First-principles data

r²SCAN gives Au4ZnGe2 (P4/mmm) an average volume per atom of 18.1 Å³/atom.

HSE06 gives rock-salt tantalum(IV) carbide (Fm-3m) ((110)-plane biaxial strain: -1.5%) an average volume per atom of 10.8 Å³/atom. In the lab, unstrained TaC (Fm-3m) shows a volume of 11.04 Å³/atom (diffraction).

r²SCAN gives Zr2NbCo2 (Immm) ((001)-plane biaxial strain: +2.4%) an average volume per atom of 17.3 Å³/atom.

BEEF-vdW predicts that CaCd2Sb2 (P-3m1) (at 2 GPa) has an average volume per atom of 28.8 Å³/atom. Experimentally, CaCd2Sb2 (P-3m1) at ambient pressure has a volume of 28.44 Å³/atom (diffraction).

vdW-DF-cx gives HfTiSn2C4 (P3m1) an average volume per atom of 15.5 Å³/atom.

HSE06+D3 predicts that GaCl2I (C2/m) has an average volume per atom of 37.0 Å³/atom.

PBEsol predicts that InGa3N3Sb (P3m1) has an average volume per atom of 16.2 Å³/atom.

PBEsol predicts that Rb3TeH (Pm-3m) has an average volume per atom of 34.0 Å³/atom.